DFT results

Q: What does HSE06 give for Al1 Br3 (space group P21/c, monoclinic) (remark: it relaxed far from the starting structure)?
A: The calculated least direct gap is 5.62 eV.

Q: What does B3LYP give for columbite NiNb2O6?
A: The calculated least direct gap is 4.64 eV.
When it is measured, the band gap is 2.2 eV (columbite-type orthorhombic).

Task: estimate the optB86b-vdW result for In6 S7 (space group P21/m, monoclinic).
Answer: calculated least direct gap 0.13 eV
In experiments on it, the band gap is 0.64 eV (single crystal, electrical conductivity and Hall coefficient against temperature).

Task: estimate the DD-RSH-CAM with spin-orbit coupling result for Ba1 Cr1 O4 (space group Pnma, orthorhombic) (at the r2SCAN geometry).
Answer: calculated least direct gap 6.32 eV
When it is measured, the band gap is 2.63 eV.